At the TPSS level, ordered ScTa0.5Nb0.5O4 in P2, monoclinic (uniaxial strain ∥ [100]: +1.2%) shows a conduction-band effective mass of 1.98 mₑ.
At the MACE-MPA-0 (machine-learned potential) level, CoPd2NiGe4 in Pm, monoclinic shows a softest optical mode frequency at q = 0 (negative if unstable) of 89.70 cm⁻¹.
At the GGA-PBEsol level, an ultrathin sheet of ordered Hf0.6Zr0.4S2 (uniaxial ε = +0.5% along the shortest lattice translation) (remark: doubtful) shows a conduction-band effective mass of 0.47 mₑ.
At the WC level, AgAl5Se8 in F-43m, cubic (remark: doubtful: the gap is so narrow that the bands may be inverted) shows a conduction-band effective mass of 0.08 mₑ.
According to GGA-PBE, wurtzite aluminium nitride (biaxial ε∥ = -1%, (0001) plane) has a softest optical mode frequency at q = 0 (negative if unstable) of 233.4 cm⁻¹.
At the GGA-PBEsol level, TaNbO5 in Pmn21, orthorhombic (biaxial ε∥ = +1.5%, (001) plane) shows a volume of 14.1 Å3/atom.
According to GGA-PBEsol, CoNi in Fd-3m has a D(E) averaged from about 0.4 eV below to about 0.4 eV above EF of 1.199 states/eV per atom, a spin polarization ratio near the Fermi energy of -63.90 %, a maximum spin magnetic moment on a single atom of 1.598 μ_B and an energy relative to the ordered R-3m structure of -0.282 meV per atom. When CoNi (Fm-3m) is measured, the ordered moment is 1.8 μB (for Co, neutron diffraction).
According to rev-vdW-DF2, lithium zinc antimonide (LiZnSb) in P4/nmm, tetragonal (biaxial ε∥ = +1%, (100) plane) (remark: doubtful) has a D(E) averaged from about 0.2 eV below to about 0.2 eV above EF of 0.082 states/eV per atom.
At the GGA-PBEsol level, tetragonal perovskite monostrontium ruthenate in I4/mcm, tetragonal shows a volume of 11.9 Å3/atom. As measured, SrRuO3 (Pnma) has a volume of 12.08 Å³/atom (diffraction).
According to r2SCAN+rVV10, ordered W0.5Mo0.5STe in P-6m2, hexagonal (biaxial ε∥ = +0.8%, (0001) plane) has a strain energy per atom of 1.585 meV per atom and a mean in-plane stress σ∥ (positive = tensile) of 1.554 GPa.
At the r²SCAN level, ordered Ge0.25Si0.75 in P2/m, monoclinic (biaxial ε∥ = +0.8%, (001) plane) shows a theoretical direct gap Eg,dir of 0.529 eV.
At the GGA-PBEsol level, ordered In0.125Ga0.125Al0.75N in Pm, monoclinic (uniaxial strain ∥ [010]: +2.4%) shows a volume of 11.3 Å3/atom.
At the r2SCAN+D3(BJ)-ATM+SOC level, In2AlPAs2 in Imm2, orthorhombic (remark: doubtful: it includes the strain energy of another functional's geometry) shows a formation energy per atom of -0.44 eV per atom.
At the GGA-PBEsol level, KAgB2H8 in P3m1 shows a formation energy per atom of -0.11 eV per atom.
According to GGA-PBE, CdHgZnS3 in P3m1, trigonal has a formation energy per atom of -0.49 eV per atom.
According to PET-OMAD-S (machine-learned potential), SbNbTe4 in Cmmm, orthorhombic (remark: without LO-TO splitting) has a highest optical phonon frequency at Γ of 188 cm⁻¹.
At the r²SCAN level, lead metastannate (PbSnO3) in P4mm, tetragonal (remark: doubtful) shows a theoretical direct gap Eg,dir of 2.960 eV. In the lab, PbSnO3 (Fd-3m) shows a band gap of 2.8 eV (powder, UV-vis diffuse reflectance).
At the GGA-PBEsol level, BaSrRu2O6 in Amm2 (+0.8% uniaxial strain along [100]) shows a volume of 12.5 Å3/atom.
At the rSCAN level, ordered PbZr0.5Hf0.5O3 in Pmm2, orthorhombic shows a theoretical band gap Eg of 2.64 eV.
According to PET-OMAD-S (machine-learned potential), InGa3Al2P2As4 in P1, triclinic (ordered P1 structure with 50% unlike-atom pairs) has a volume of 22.7 Å3/atom.
At the rigid-ion Morse (force field) level, Ba2SrTi3O9 in Cmmm, orthorhombic (uniaxial strain ∥ [100]: -2.4%) shows a strain energy per atom of 5.740 meV per atom and a uniaxial stress (tension positive) of -6.180 GPa.
According to GGA-PBEsol, MgSnAs2 in R3m (+3% uniaxial strain along [0001]) has a volume of 28.7 Å3/atom.
At the GGA-PBE level, InAlO3 in R3m, rhombohedral shows a static k value of 10.6.
According to GGA-PBEsol, an ultrathin sheet of BiInTe3 has a softest optical mode frequency at q = 0 (negative if unstable) of 20.85 cm⁻¹.
At the PET-OMAD-S (machine-learned potential) level, ordered Sc0.5Al0.5N in R3m, rhombohedral shows a formation energy per atom of -1.50 eV per atom.
According to EAM (force field), CoAgCu in Imm2, orthorhombic (at a pressure of 1.5 GPa) has a volume of 13.5 Å3/atom.
According to PET-OMat-S (machine-learned potential), Y3Sc4GaN8 in Pm, monoclinic (remark: without LO-TO splitting) has a highest optical phonon frequency at Γ of 636 cm⁻¹.
At the PET-MAD-S 1.6 (machine-learned potential) level, ordered K0.5Li0.5NbO3 in C2, monoclinic (biaxial ε∥ = +0.8%, (001) plane) shows a volume of 14.0 Å3/atom.
At the PW91 level, CoCu in Cmmm, orthorhombic shows a net magnetization of 0.79 μB per atom.
At the GGA-PBE level, marcasite-type ruthenium diantimonide in Pnnm, orthorhombic shows a volume of 21.9 Å3/atom. When it is measured, the volume is 21.05 Å³/atom (diffraction).
At the HSE06@PBE level, CsAu3PCl in P3m1, trigonal shows a theoretical band gap Eg of 1.05 eV.
According to r2SCAN+D3(BJ), Ru11Rh in Amm2 has a D(E) averaged from about 0.4 eV below to about 0.4 eV above EF of 0.792 states/eV per atom.